trigonal Hf1 S1 Se1 (P3m1, no. 156), +4.5% shear strain between [0001] and [1-100]; rev-vdW-DF2; frequency of the lowest Γ-point optical mode (negative values denote imaginary frequencies): 105.6 cm^-1
In2GaAs2Sb (P-3m1); PBE; atomic volume: 24.0 Å³ per atom
monoclinic Ag1 Co2 Cu3 (Pm, no. 6); MACE-MPA-0 (machine-learned potential); atomic volume: 12.7 Å³ per atom
tetragonal Ge1 O4 Zr1 (P4/nbm, no. 125); MACE-MPA-0 (machine-learned potential); formation enthalpy: -2.64 eV per atom
rhombohedral Mg1 O3 Sn1 (R3c, no. 161), -3% uniaxial strain along [0001]; PBE; energy relative to the unstrained structure: 6.537 meV atom⁻¹; tension-positive uniaxial stress: -6.054 GPa
tetragonal Bi1 Cu1 La1 S4 (I4mm, no. 107), at 15 GPa; MACE-MPA-0 (machine-learned potential); atomic volume: 18.4 Å³ per atom
TiO₂ (anatase), +0.5% uniaxial strain along [110]; Buckingham (force field); energy relative to the unstrained structure: 0.136 meV atom⁻¹; tension-positive uniaxial stress: 0.786 GPa
PtReS2Se2 (P3m1); PBE+D3(BJ); D_calc: 8.995 g/cm^3; average nearest-neighbor distance ⟨d_NN⟩: 2.450 Å; a: 3.295 Å; unit-cell parameter c: 11.85 Å; average of the 6 shortest interatomic distances from the Pt site: 2.496 Å
monoclinic Ag1 Cu2 Pd3 Sn2 (Pm, no. 6), +1.6% biaxial strain in the (001) plane; PBE; atomic volume: 16.6 Å³ per atom
rhombohedral In1 Na1 O2 (R-3m, no. 166), at 4.5 GPa; PET-OMat-S+D3(BJ) (machine-learned potential); atomic volume: 12.0 Å³ per atom
monoclinic Si5 Sn1 (P2₁/m, no. 11), +2% biaxial strain in the (001) plane; GW (G₀W₀@PBE); calculated lowest direct bandgap: 0.790 eV
trigonal Mg3 P1 Sb1 (P3m1, no. 156), at 6 GPa; PBEsol; frequency of the lowest Γ-point optical mode (negative values denote imaginary frequencies): 126.8 cm^-1
orthorhombic In1 Lu1 Sn1 (Imma, no. 74); PBE; atomic volume: 26.2 Å³ per atom
ReO3-type WO₃, +2% biaxial strain in the (110) plane; revTPSS; energy relative to the unstrained structure: 14.38 meV atom⁻¹; average of the two in-plane principal stresses (tension taken as positive): 8.272 GPa
Ti4CN3 (C2/m), +0.75% biaxial strain in the (001) plane; r2SCAN; atomic volume: 9.8 Å³ per atom
tetragonal Hf5 N6 Ti1 (P4/mmm, no. 123); MACE-MPA-0 (machine-learned potential); formation enthalpy: -1.80 eV per atom
orthorhombic C3 Ge1 Pb4 (Amm2, no. 38), -3% biaxial strain in the (010) plane; PBEsol; calculated electronic band gap: 0.00 eV
SiPCl (P1), +1.6% uniaxial strain along [001]; r2SCAN+D3(BJ); calculated lowest direct bandgap: 1.034 eV
orthorhombic Nb1 Si4 Ti1 (Amm2, no. 38); PET-OMat-S (machine-learned potential); G_H: 88.38 GPa; Young's modulus (Voigt–Reuss–Hill average): 220.0 GPa
tetragonal Cl2 Ni1 (P4₂nm, no. 102); revTPSS; maximum site-projected spin moment: 1.355 μ_B [expt.: Cl2 Ni1 (R-3m): ordered moment = 2.11 μB (for Ni)]
monoclinic C1 Ge1 O6 Pb1 (P2, no. 3); PBE; minimum distance from C to its nearest neighbors: 1.394 Å; maximum first-shell bond length around carbon: 1.402 Å
ZrHfO4 (P-4m2); PBE0; calculated electronic band gap: 6.76 eV
orthorhombic ordered Hf₀.₂₅Ti₀.₇₅O₂ (C222, no. 21), +0.75% uniaxial strain along [100]; SCAN; CBM effective mass: 0.72 m₀
NbW2Ge3Si3 (I4mm), +2% biaxial strain in the (100) plane; PBEsol; density of states N(E) averaged over approximately E_F ± 0.2 eV: 0.256 states/eV per atom; average of the two in-plane principal stresses (tension taken as positive): 6.804 GPa